Calculated properties

According to r2SCAN meta-GGA, Ni3Nb3C (Fd-3m, no. 227) has a cell volume per atom of 12.9 Å3/atom.
At the r2SCAN meta-GGA level, beta-MoSi2 (P6222) shows a cell volume per atom of 13.3 Å3/atom. Experiment gives MoSi2 (I4/mmm) a volume of 13.42 Å³/atom (diffraction).
At the r2SCAN meta-GGA level, Co3Pt5 (Cmmm) shows a cell volume per atom of 14.0 Å3/atom.
According to r2SCAN+rVV10, pyrite-type PtP2 has a cell volume per atom of 15.5 Å3/atom. Experimentally, it has a volume of 15.40 Å³/atom (diffraction).
According to r2SCAN meta-GGA, Ba2MgSn6 (P-3m1) has a cell volume per atom of 30.4 Å3/atom.
At the r2SCAN meta-GGA level, ZnP4O11 (P-1, no. 2) shows a cell volume per atom of 12.4 Å3/atom. As measured, ZnP4O11 (P21/c) has a volume of 12.82 Å³/atom (diffraction).
According to HSEsol, BaZn2O3 (Cmc21) has a cell volume per atom of 14.5 Å3/atom.
According to r2SCAN meta-GGA, CuIrCa (Imma, no. 74) has a cell volume per atom of 17.1 Å3/atom.
According to r2SCAN meta-GGA, Ti2HfN2 (C2/m, no. 12) has a cell volume per atom of 12.2 Å3/atom.
According to r2SCAN meta-GGA, Ga2Au2La (P4/nmm, no. 129) has a cell volume per atom of 20.8 Å3/atom.
At the r2SCAN meta-GGA level, DyKS2 (P63/mmc, no. 194) shows a cell volume per atom of 25.8 Å3/atom. As measured, DyKS2 (R-3m) has a volume of 25.68 Å³/atom (294 K, diffraction).
At the r2SCAN meta-GGA level, Ca3Cs4F10 (I4/mmm, no. 139) shows a cell volume per atom of 19.7 Å3/atom.
According to r2SCAN+rVV10, WTaTlO6 (Ima2, no. 46) has a cell volume per atom of 15.5 Å3/atom.
At the r2SCAN meta-GGA level, TiScN2 (C2/m, no. 12) shows a cell volume per atom of 10.3 Å3/atom.
At the r2SCAN meta-GGA level, Ga2Ca3O6 (Pmc21, no. 26) shows a cell volume per atom of 12.1 Å3/atom.
According to r2SCAN meta-GGA, Ti16B (P-3m1) (no spin) has a cell volume per atom of 16.9 Å3/atom.
At the r2SCAN meta-GGA level, chalcopyrite CuInSe2 (I-42d) shows a cell volume per atom of 24.6 Å3/atom. When it is measured, the volume is 24.26 Å³/atom (diffraction).
At the r2SCAN meta-GGA level, Ti5Sn2C3 (R-3m) (no spin) shows a cell volume per atom of 13.9 Å3/atom.
According to r2SCAN+rVV10, In15MoAs16 (Fmm2, no. 42) has a cell volume per atom of 28.0 Å3/atom.
According to DFT (PBEsol), Zr2O (P312, no. 149) has a cell volume per atom of 15.6 Å3/atom.
According to HSE06+D3, BeAg2SiS4 (I-4, no. 82) has a cell volume per atom of 18.4 Å3/atom.
According to r2SCAN meta-GGA, Ti8N (P-3m1, no. 164) has a cell volume per atom of 15.8 Å3/atom.
According to r2SCAN meta-GGA, ThNi2In (Pmma) has a cell volume per atom of 18.9 Å3/atom.
According to r2SCAN meta-GGA, Sc16Pt15SbO56 (R-3m, no. 166) has a cell volume per atom of 11.0 Å3/atom.